Simulation summary

Task: estimate the DFT (LDA) result for Zn2MgO3 [P3m1].
Answer: a-axis length 3.194 Å, c-axis length 7.774 Å, ρ 4.909 g/cm^3, average nearest-neighbor distance 1.948 Å and shortest interatomic distance 1.943 Å

Q: What does DFT (LDA) give for Ga on the Si site (site 1 of 2) in PdPtSi2 [Pmn21] (on 1 of 16 sublattice sites)?
A: The a-axis length is 3.514 Å, the unit cell dimension b is 5.552 Å, the c-axis length is 5.980 Å, the mean dopant–neighbour distance over the 8 closest atoms is 2.620 Å and the volumetric strain based on volume per atom is 0.194 %.

Task: estimate the PBE+D3(BJ) result for MoWS2Se2 [P-6m2].
Answer: a-axis length 3.211 Å and c-axis length 12.45 Å

Q: What does DFT-PBEsol give for F on the O site (6-fold site) in PbFe2BaO6 [P4/mmm] (16.7% F-doped)?
A: The a-axis length is 3.847 Å, the c-axis length is 8.107 Å, the mean dopant–neighbour distance over the 2 closest atoms is 2.192 Å and the volumetric strain based on volume per atom is 3.114 %.

Task: estimate the r2SCAN+D3(BJ) result for Sb on the In site (6-fold site) in GaIn2SeS3 [P3m1] (on 1 of 8 sublattice sites).
Answer: a-axis length 3.952 Å, c-axis length 12.89 Å, mean dopant–neighbour distance over the 6 closest atoms 2.758 Å and volumetric strain based on volume per atom 1.046 %

Q: What does DFT-PBE give for Ga substituting for Si (site 3 of 5) in PbSi5Ge6 [P3m1] (5% Ga)?
A: The a-axis length is 4.040 Å, the c-axis length is 20.10 Å, the mean dopant–neighbour distance over the 4 closest atoms is 2.461 Å and the volumetric strain based on volume per atom is -0.015 %.

Task: estimate the DFT-PBEsol result for LiZr [P4/nmm].
Answer: a-axis length 3.017 Å, c-axis length 9.187 Å, ρ 3.900 g/cm^3, average nearest-neighbor distance 3.005 Å and average distance d_avg from Zr to the 12 nearest atoms 3.108 Å

Task: estimate the DFT-PBEsol result for Sn substituting for Ga (site 1 of 3) in Ti4Ga3Al [Pmmm] (1 in 12).
Answer: a-axis length 2.790 Å, unit cell dimension b 5.569 Å, c-axis length 7.961 Å, mean dopant–neighbour distance over the 12 closest atoms 2.846 Å and volumetric strain based on volume per atom 1.409 %

Task: estimate the r2SCAN+D3(BJ) result for TiHf2Se6 [C2/m].
Answer: a-axis length 13.85 Å, unit cell dimension b 3.685 Å, c-axis length 8.857 Å, ρ 6.735 g/cm^3, average nearest-neighbor distance 2.605 Å and β (conventional cell) 106.6 °

Q: What does PBE+D3(BJ) give for t-Se?
A: The a-axis length is 4.063 Å and the c-axis length is 5.135 Å.
As measured, Se (P3221) has a = 4.364, c = 4.959 Å (trigonal A8, 298 K).

Task: estimate the DFT-PBEsol result for SnInCo3S2 [R-3m].
Answer: a-axis length 5.216 Å and c-axis length 13.39 Å
Experiment gives it a = 5.319 Å (rhombohedral).

Q: What does DFT-PBEsol give for Se on the P site in CuNa2P [Cmcm] (on 1 of 8 sublattice sites)?
A: The a-axis length is 8.642 Å, the unit cell dimension b is 6.876 Å, the c-axis length is 5.202 Å, the mean dopant–neighbour distance over the 2 closest atoms is 2.341 Å and the volumetric strain based on volume per atom is 0.398 %.

Q: What does DFT-PBEsol give for a two-dimensional (2D) nanosheet of Zr2S2TeSe?
A: The a-axis length is 3.722 Å, the average nearest-neighbor distance is 2.618 Å, the geometric thickness (center to center of the outermost atoms) is 3.311 Å, the average distance d_avg from Se to the 3 nearest atoms is 2.682 Å and the average distance d_avg from Te to the 3 nearest atoms is 2.912 Å.

Task: estimate the DFT-PBE result for Ag on the Ir site in Al4CuIr [R-3m] (on 1 of 4 sublattice sites).
Answer: a-axis length 4.152 Å, c-axis length 20.42 Å, mean dopant–neighbour distance over the 8 closest atoms 2.663 Å and volumetric strain based on volume per atom 1.313 %

Task: estimate the DFT-r2SCAN result for MnK2S2 [Ibam] (remark: not the ground state).
Answer: a-axis length 6.871 Å, unit cell dimension b 12.66 Å and c-axis length 6.272 Å
When MnK2S2 (Ibam) is measured, a = 6.932, b = 12.636, c = 6.179 Å (diffraction, on the paper's own axes).

Task: estimate the DFT-PBEsol result for TiZrSi2 [Pmn21].
Answer: a-axis length 3.698 Å, unit cell dimension b 6.697 Å and c-axis length 5.139 Å